compound  space group  case  functional  remark  result  measured
LaFeSi  P4/nmm  +0.5% uniaxial strain along [110]  MACE-MPA-0 (machine-learned potential)  -  lowest optical phonon at the zone centre (negative if imaginary) 82.73 cm⁻¹  -
K2NaCl3  I4/mmm  ε_biax = -3% in the (001) plane  PBE  -  hole mass (harmonic mean over directions) 1.770 m_e; energy relative to the unstrained cell 10.25 meV/atom; mean in-plane stress, positive in tension -1.650 GPa  -
BaSrZrSnO6  P42/mmc  -  MACE-MPA-0 (machine-learned potential)  -  volume 14.7 Å³/atom  -
Li4TaBiV2O12  R3  +2.4% biaxial (0001) strain at constant perpendicular cell length  r2SCANh  -  computed smallest direct gap 2.628 eV  -
anatase TiO2  I41/amd  -1.2% uniaxial strain along [001]  Buckingham (force field)  without LO-TO splitting  top optical phonon 822 cm-1  unstrained TiO2 (anatase, I41/amd): highest zone-centre phonon = 639 cm⁻¹ (powder, Raman)
ThNi2P2  P4/nmm  -  r2SCAN  -  energy of formation -1.08 eV/atom  -
SnSi4C5  I-4m2  ε_biax = -3% in the (100) plane  PBEsol  -  volume 10.8 Å³/atom  -
Ga3PSb2  P3m1  P = 3 GPa  PBEsol0  doubtful: the step to a band edge, which was taken from another method's bands, may not hold here  computed band gap 0.27 eV  -